Calculated properties

* Na2MgCl4 (sodium magnesium chloride) [#65]: BEEF-vdW computed Eg (direct) 5.315 eV
* GaAl2N3 [P4/nmm]: LDA computed Eg (direct) 2.311 eV; vs observed: GaAl2N3 (alloy, P63mc): band gap = 4.87 eV (film, optical transmittance and reflectance)
* Al3AsSb2 [#156], at 1 GPa: HSE06 computed Eg (direct) 1.155 eV
* MgCdZn2O4 (magnesium cadmium zinc oxide) [#119], +2% biaxial strain in the (001) plane: HSE06 computed Eg (direct) 3.437 eV
* zinc aluminate spinel [#227]: r2SCAN+D4 computed Eg (direct) 4.778 eV
* SnGeSi4 [#44], at 2 GPa: M05-2X computed Eg (direct) 2.653 eV
* Mg5OSe4 [#71]: HSE06 computed Eg (direct) 2.318 eV
* Cd2Zn2Se3Te [#6], +6.75% shear strain between [001] and [010]: M08-HX computed Eg (direct) 4.066 eV
* Ag2ZnSiSSe3 [#8], -2.4% biaxial strain in the (100) plane: r2SCAN computed Eg (direct) 1.231 eV
* stannous oxide [#31], +2.4% shear strain between [100] and [001]: rev-vdW-DF2 (remark: doubtful: it relaxed to a cell whose proportions differ from the given one's by over 8%) computed Eg (direct) 2.100 eV; vs observed: unstrained SnO (P4/nmm): smallest direct gap = 2.27 eV
* B5PAs3Sb [#160]: r2SCAN0 computed Eg (direct) 3.202 eV
* MgZnTe2 (magnesium zinc telluride) [#122], -1% biaxial strain in the (110) plane: HSEsol+SOC computed Eg (direct) 2.443 eV, E(ε) − E(0) 1.401 meV per atom, mean in-plane normal stress in the tension-positive convention -0.739 GPa